Computed values

Task: estimate the r2SCAN+D3(BJ) result for RaMgPH [P3m1] (+1% biaxial strain in the (0001) plane, other dimensions held).
Answer: computed E_g (direct) 2.686 eV

Q: What does HSE06 give for PbSnO3 (lead metastannate) [R-3] (at 6 GPa)?
A: The computed E_g (direct) is 3.956 eV.
In the lab, PbSnO3 (Fd-3m) at ambient pressure shows a band gap of 2.8 eV (powder, UV-vis diffuse reflectance).

Task: estimate the HSE06 result for Mg2CdZnTe4 [I-4].
Answer: computed E_g (direct) 2.521 eV

Task: estimate the HSE06 result for MgSnN2 (magnesium tin nitride) [Cm] (on the lattice of MgGeN2).
Answer: computed E_g (direct) 2.326 eV
As measured, unstrained MgSnN2 (alloy, Fm-3m) has a band gap of 2.3 eV.